Calculated properties

crystal & space group & system & expt. & functional & result \\
\hline
ordered PbZr$_{0.5}$Ti$_{0.5}$O$_3$ & #107 & -1% uniaxial strain along [100] & - & LDA & theoretical energy gap 2.22 eV \\
Zr$_3$Hf$_4$C$_3$N$_4$ & #107 & -2% uniaxial strain along [100] & - & PBE & DOS within ~0.4 eV of E$_F$ 0.238 states/eV per atom; elastic strain energy 6.647 meV atom⁻¹; uniaxial normal stress (compression negative) -8.682 GPa \\
Hg$_2$Ag$_3$Zr$_3$ & #25 & - & - & PET-MAD-S 1.6 (machine-learned potential) & atomic volume 20.2 A^3/atom \\
Pt$_2$MoSi$_3$ & #26 & -1% biaxial strain in the (001) plane & unstrained Pt2MoSi3 (Pmc21): volume 14.57 Å³/atom (293 K, diffraction) & PET-OMAD-S (machine-learned potential) & atomic volume 14.4 A^3/atom \\
ordered Ge$_{0.5}$Si$_{0.5}$C & #115 & -2.25% biaxial strain in the (001) plane, other dimensions held & - & GFN1-xTB (tight binding) & electron effective mass m* 0.38 m0 \\
AlCuCo & #69 & - & - & PBE & net magnetization 0.40 μ_B/atom \\
tetragonal BaC$_2$ & #139 & - & - & GW (G₀W₀@PBE) & theoretical lowest direct bandgap 4.156 eV \\
ZnCdMgO$_3$ & #44 & +1.5% uniaxial strain along [100] & - & PBE & wavenumber of the lowest-lying optical phonon at the Brillouin zone centre (negative if imaginary) 82.36 cm⁻¹ \\